L10 PtZn (P4/mmm): theory against experiment

### Volume
| source | value | notes |
|---|---|---|
| HSE12 | 14.24 Å³/atom | calculated |
| SevenNet-l3i5 (machine-learned potential) | 14.67 Å³/atom | calculated |
| GGA-PBE | 14.62 Å³/atom | calculated |
| MS2 | 13.88 Å³/atom | calculated |
| optB88-vdW | 14.8 Å³/atom | calculated |
| DFT-LDA | 13.55 Å³/atom | calculated |
| r²SCAN | 14.15 Å³/atom | calculated |
| r²SCAN+SOC | 14.13 Å³/atom | calculated |
| PET-OMAD-S (machine-learned potential) | 13.94 Å³/atom | calculated |
| MS-PBEl | 14.02 Å³/atom | calculated |
| RPBE | 14.9 Å³/atom | calculated |
| HSE | 14.28 Å³/atom | calculated |
| PET-OMat-S (machine-learned potential) | 14.62 Å³/atom | calculated |
| GGA-PBEsol | 13.96 Å³/atom | calculated |
| experiment | 14.40 Å³/atom | diffraction |

### Lattice constant c
| source | value | notes |
|---|---|---|
| GGA-PBE | 3.537 Å | calculated |
| r²SCAN | 3.463 Å | calculated |
| GGA-PBEsol | 3.474 Å | calculated |
| experiment | 3.51 Å | diffraction |

### Lattice constant a
| source | value | notes |
|---|---|---|
| GGA-PBE | 2.875 Å | calculated |
| r²SCAN | 2.848 Å | calculated |
| GGA-PBEsol | 2.836 Å | calculated |
| experiment | 2.864 Å | diffraction |